First-principles data

| Formula | Symmetry | System | Method | Remark | Result | experiment |
|---|---|---|---|---|---|---|
| (11-20) FrCrSe2 surface | R3m, #160 | 7.7 Å film | rMGGAC | doubtful | electron affinity 1.8 eV | - |
| (010) Pb2FeBiO6 surface | C2/m, #12 | 11.3 Å film | HSE06 hybrid DFT | not the ground state | net magnetic moment μ 0.3 μ_B/atom | - |
| (001) CaNiIn2 surface | Cmcm, #63 | 3.8 Å film | r2SCAN meta-GGA | - | mean NN distance 2.675 angstrom; z_max − z_min of the slab's atomic positions 2.873 angstrom; minimum interatomic distance 2.639 angstrom | - |
| ordered AlAs0.5Sb0.5 | Cm, #8 | V(Al)^0 defect (next to 2 Al, 4 As and 2 Sb), 32-atom cell | HSE12s | - | mean density of states in a window of roughly ±0.4 eV centred on E_F 0.305 states/eV per atom | - |
| (10-10) WRh3 surface | P63/mmc, #194 | 4.7 Å film | HSE06 hybrid DFT | - | E_vac − E_F 5.1 eV | - |
| BeCdZn2S4 | R3m | N substituting for S (next to 1 Be and 3 Zn), 1 in 16 | MACE-MPA-0 (machine-learned potential) | - | substitutional energy 2.0 eV | - |
| ZnSbI | Cmcm | neutral Zn interstitial, 30-atom cell, from the pure elements | r²SCAN+D4 | - | defect formation energy 1.6 eV | - |
| ScCu5Sn2 | P4/mmm, #123 | Y(Sc) defect, 1 in 4 | vdW-DF2 | doubtful: it includes the strain energy of another functional's geometry | substitutional energy -0.1 eV | - |
| BaAg3Te3 | R-3, #148 | V(Te)^0 defect, 28-atom cell | HSE06 hybrid DFT | - | mean density of states in a window of roughly ±0.4 eV centred on E_F 0.386 states/eV per atom | - |
| (010) BeZnSe2 surface | Pmc21, #26 | 19.8 Å film | HSE06 hybrid DFT | - | IP 6.2 eV | - |
| (0001) Mg2Ga surface | P63/mmc, #194 | 21.6 Å film | r2SCAN meta-GGA | doubtful | E_vac − E_F 3.8 eV | - |
| PtAuB2 | F222, #22 | - | LAK | doubtful: it includes the strain energy of another functional's geometry | E_mix (ref. PtB and AuB, both I4/mmm) 69.73 meV atom⁻¹ | - |
| (100) YIrZn surface | Cmcm, #63 | 6.2 Å film | r²SCAN+SOC | - | calculated VBM–CBM gap 0.0 eV | - |
| ordered GaAs0.6Sb0.4 | I-4m2, #119 | - | SevenNet-l3i5 (machine-learned potential) | - | mean atomic volume 26 Å³ per atom | - |
| Mg3IrCu | Cmcm, #63 | - | MS-B86bl | doubtful: it includes the strain energy of another functional's geometry | enthalpy of formation -0.2 eV per atom | - |
| (110) AuIn8 surface | I4/mmm, #139 | 13.9 Å film | HISS | - | mean density of states in a window of roughly ±0.2 eV centred on E_F 0.352 states/eV per atom | - |
| Sc3RhAl3Sn2 | P-62m, #189 | - | HSE06 hybrid DFT | doubtful: it includes the strain energy of another functional's geometry | enthalpy of formation -0.8 eV per atom | - |
| (10-10) HfNb2C3 surface | P-3m1, #164 | 11.0 Å film | DFT-LDA | - | mean density of states in a window of roughly ±0.2 eV centred on E_F 0.288 states/eV per atom | - |
| HfRuCoAl | F-43m, #216 | Zn(Al) defect, 1 in 8 | r²SCAN+SOC | - | mean density of states in a window of roughly ±0.4 eV centred on E_F 0.326 states/eV per atom | - |
| CrN | I4/mmm, #139 | Ni(Cr) defect, 1 in 16 | DFT (PBEsol) | - | mean density of states in a window of roughly ±0.4 eV centred on E_F 0.763 states/eV per atom; DOS spin polarization near E_F 8.18 %; total magnetic moment per cell 1.107 μB; maximum spin magnetic moment on a single atom 1.992 μB | - |
| Sc5Si2Te2 | Cmce | (100) surface, 14.2 Å film | HSE06 hybrid DFT | - | calculated VBM–CBM gap 0.0 eV | - |
| SrAs2SeS3 | P1, #1 | - | MACE-MPA-0 (machine-learned potential) | - | K_0 20 GPa | - |
| BaY2S3 | P-3m1 | Ta substituting for Y, 1 in 8 | DFT (PBEsol) | - | mean density of states in a window of roughly ±0.4 eV centred on E_F 0.390 states/eV per atom | - |
| (010) Sr3Mg2Au3Sn surface | Amm2, #38 | 13.5 Å film | HSE12s | doubtful: it includes the strain energy of another functional's geometry | surface formation energy 0.8 J m-2 | - |
| NbMo3S3Se5 | Cm, #8 | Bi(Se) defect (site 3 of 5), 1 in 10 | HSE06+D3(BJ) | - | mean density of states in a window of roughly ±0.4 eV centred on E_F 0.292 states/eV per atom | - |
| RbCrCl3 | P-1 | - | r2SCAN meta-GGA | not the ground state | lattice parameter a 6.345 angstrom; unit-cell parameter b 7.013 angstrom; unit-cell parameter c 7.035 angstrom | - |
| wolframite-type ScTaO4 | P2/c | Ce substituting for Sc, 1 in 4 | r2SCAN meta-GGA | - | total magnetic moment per cell 1 μB; maximum spin magnetic moment on a single atom 0.942 μB | - |
| ordered Ba0.5Sr0.25Ca0.25 | P4mm, #99 | - | PET-OMat-S (machine-learned potential) | without LO-TO splitting | highest optical phonon frequency at Γ 121 cm⁻¹ | - |
| (001) TaMo2Si6 surface | C2/m, #12 | 9.0 Å film | DFT-LDA | - | E_vac − E_F 4.4 eV | - |
| CdZn3S4 | R3m | (11-20) surface, 3.9 Å film | DFT (PBEsol) | - | calculated VBM–CBM gap 2.7 eV | Cd0.25Zn0.75S (alloy, P63mc): band gap 3.2 eV (film, optical absorption) |
| CuMoO4-III | P-1, #2 | Al(Cu) defect, 1 in 4 | PBEsol+U | not the ground state; doubtful | calculated largest gap near E_F 1.008 eV | - |
| (110) Mg4RhNi surface | P4/mmm, #123 | 4.4 Å film | r2SCAN meta-GGA | - | mean NN distance 2.536 angstrom; z_max − z_min of the slab's atomic positions 2.475 angstrom; minimum interatomic distance 2.459 angstrom | - |